Simulation summary

We ran DFT-PBEsol on Zr₂Fe₃Ga (P6₃/mmc, No. 194) and found that its density of states N(E) averaged over approximately E_F ± 0.4 eV is 0.728 states/eV per atom, its spin polarization around the Fermi energy is 0.60 % and its maximum site-projected spin moment is 1.583 Bohr magnetons.
When TaWN₂ (P3̄m1, No. 164) is calculated with DFT-PBE, the V/N is 10.5 Å³ per atom.
We ran rev-vdW-DF2 on demicheleite-(I) (bismuth sulfide iodide) (under uniaxial strain of -4.5% in the [100] direction, other dimensions fixed) and found that its calculated direct band gap is 1.651 eV. Measurements on unstrained BiSI (Pnma) find a smallest direct gap of 1.63 eV (room-temperature photoluminescence peak).
When 2H-zinc(II) selenide (under biaxial strain of +1.5% in the (0001) plane) is calculated with GW (G₀W₀@PBE), the calculated direct band gap is 2.335 eV. In the lab, unstrained ZnSe (wurtzite, P63mc) shows a band gap of 2.8 eV (0 K, direct).
We ran PET-OMat-S (machine-learned potential) on ordered Hf₁.₅Zr₀.₅CN (C2/m, No. 12) (under biaxial strain of -1.2% in the (001) plane) and found that its V/N is 12.0 Å³ per atom.
When a nanosheet of PbTiBr₆ is calculated with DFT-PBE, the ionization potential (IP) is 6.55 eV.
We ran Stillinger-Weber (force field) on ordered HgSe₀.₈Te₀.₂ (I4̄m2, No. 119) and found that its V/N is 29.2 Å³ per atom.
When ordered Ba₀.₅Sr₀.₅MnO₃ (P6̄m2, No. 187) is calculated with CHGNet 0.3.0 (machine-learned potential), the c11 is 111.0 GPa, the c12 is 54.59 GPa, the c13 is 28.97 GPa, the c33 is 140.8 GPa and the c44 is -7.11 GPa.
When Ga₃AsSb₂ (Imm2, No. 44) ([010]–[001] shear strain: +1.8%) is calculated with MACE-MPA-0 (machine-learned potential), the total energy per atom referenced to zero strain is 1.056 meV atom⁻¹ and the shear stress is 0.678 GPa.
When RhCo (R3̄m, No. 166) (+2% strain applied along the [112̄0] axis) is calculated with vdW-DF-cx, the net magnetization is 1.13 Bohr magnetons per atom.
We ran GFN1-xTB (tight binding) on germanium (Ge) (I4/mmm, No. 139) and found that its V/N is 18.6 Å³ per atom. When Ge (Fd-3m) is measured, the volume is 22.64 Å³/atom (298 K, diffraction).
We ran PBE+U on PbTi₂SnO₆ (Fm3̄m, No. 225) and found that its V/N is 12.7 Å³ per atom.